First-principles data

Formula  Symmetry  Case  Functional  B0 [GPa]  observed
orthorhombic NbW5Mo  No. 42  -  PET-MAD-S 1.6 (machine-learned potential)  208  -
Hf3Zr3PtLi  R3  -  PET-OMat-S (machine-learned potential)  95  -
monoclinic Zr2Co2Cu  No. 15  -  PET-OMat-S (machine-learned potential)  139  -
monoclinic CsAlSe2  No. 15  -  SOGGA  15  -
tetragonal TaTi2Mo13  No. 123  -  PET-MAD-S 1.6 (machine-learned potential)  175  -
tetragonal Cd2GeTe4  No. 121  -  PBEsol  25  -
LaMg5  F-43m  -  PBEsol  37  -
InSiS3  P-31m  -  MACE-MPA-0+D3(BJ) (machine-learned potential)  33  -
orthorhombic MnPt5  No. 38  -  PET-OMat-S (machine-learned potential)  173  -
cubic Rb2RuI6  No. 225  -  MACE-MPA-0 (machine-learned potential)  8  -
hexagonal TiWIr6  No. 187  -  HSE06  370  -
orthorhombic Au3PSe4  No. 31  -  PBEsol  49  -
orthorhombic InAl2As3  No. 44  -  r²SCAN  70  -
trigonal Ca2PdAu3Cd2  No. 156  at the lattice parameters of Ca2PdAu3In2  r²SCAN  73  -
rhombohedral RbNbO3  No. 160  at the lattice parameters of KNbO3  HSE06  136  -
orthorhombic Pd3Cu3Sn2  No. 47  at the lattice parameters of Ni3Cu3Sn2  r²SCAN  284  -
tetragonal Hg2GeSe4  No. 121  -  PET-OMAD-S (machine-learned potential)  27  -
hexagonal HfN  No. 194  initial symmetry P63/mmc  r²SCAN  277  HfN (Fm-3m): bulk modulus 260 GPa
Sn3Mg2SeTe4  R3m  -  PET-MAD-S 1.6 (machine-learned potential)  43  -
tetragonal MnFe2Cd  No. 123  -  PET-OMat-S (machine-learned potential)  93  -
tetragonal Fe2PtB2  No. 127  -  LDA  277  -
tetragonal Sr6CSCl6  No. 123  -  SevenNet-0 (machine-learned potential)  39  -
tetragonal ordered RbK0.25Na0.25Li0.5Te  No. 121  -  PET-OMat-S (machine-learned potential)  15  -
BaSrCaLaTe4  P2/m  -  HSE06  40  -
Sr2InBi5  I4/mmm  -  vdW-DF2  31  -
trigonal Ca2Ni3CuSnSi  No. 156  -  PBEsol  71  -
NbMo2Ge2Si4  Fmm2  -  PET-OMAD-S (machine-learned potential)  177  -
monoclinic ordered Cs1.5Rb0.25K0.25CuP  No. 8  -  PET-OMAD-S (machine-learned potential)  20  -
orthorhombic Mg2CuGaSe4  No. 40  -  PET-MAD-S 1.6 (machine-learned potential)  53  -
tetragonal Ni5AuIn2  No. 139  at the lattice parameters of CoNi5In2  r²SCAN  223  -
orthorhombic ZrNiSi3  No. 65  -  PBEsol  159  -
tetragonal WPd8  No. 139  -  MACE-MPA-0 (machine-learned potential)  181  -